compound & symmetry & lab value & theory & remark & energy of formation [eV/atom] \\
\hline
BaPd(IO3)4 & P1 & - & revPBE & it relaxed far from the starting structure & -0.5 \\
FeSb2O4 & P42/mbc & - & HSEsol & - & -1.4 \\
CeB4 & P4/mbm & - & PBE0 & - & -0.6 \\
CdSb & Pbca, No. 61 & formation enthalpy -14.4 kJ/mol (298 K) & LDA & - & 0.0 \\
NbNi3 & Pmmn & formation enthalpy -130 kJ/mol (give or take 0.049, by calorimetry) & LAK & - & -0.2 \\
Rh2Si & Pnma & - & PBEsol & - & -0.8 \\
K2NiF4-type Ba$_{2}$ZrS$_{4}$ & - & - & r²SCAN & - & -2.2 \\
B$_{2}$S$_{3}$-I & - & formation enthalpy -60.4 kcal/mol (298.15 K, crystalline) & vdW-DF-cx & - & -0.4 \\
AgAlTe$_{2}$ & I$\bar{4}$2d, No. 122 & - & r²SCAN+rVV10 & - & -0.4 \\
sulvanite Cu$_{3}$NbSe$_{4}$ & - & - & MS2 & - & -0.5 \\
Sr2Co2O5 & Ima2 & - & r²SCAN+U & - & -2.1 \\
half-Heusler HfNiSn & - & - & r²SCAN & - & -0.7 \\